* La4Ag2C (space group C2/m, no. 12): r2SCAN bulk over shear modulus 2.81, longitudinal sound speed 3.15 km/s, transverse sound speed 1.55 km/s, mean sound speed 1.74 km/s, Debye temperature 170 K, minimum lattice thermal conductivity 0.38 W/(m K)
* PbSe (space group P6_3mc, no. 186): r2SCAN+rVV10 bulk over shear modulus 1.75, longitudinal sound speed 2.78 km/s, transverse sound speed 1.58 km/s, mean sound speed 1.76 km/s, Debye temperature 169 K, minimum lattice thermal conductivity 0.35 W/(m K); vs lab value: PbSe (Fm-3m): transverse speed of sound 1750 m/s (300 K, ultrasonic pulse-echo), mean speed of sound 1.805 km/s (polycrystal, 295 K, ultrasonic pulse-echo); PbSe (NaCl type, Fm-3m): longitudinal speed of sound 3220 m/s; PbSe (cubic, Fm-3m): Debye temperature 138 K (single crystal)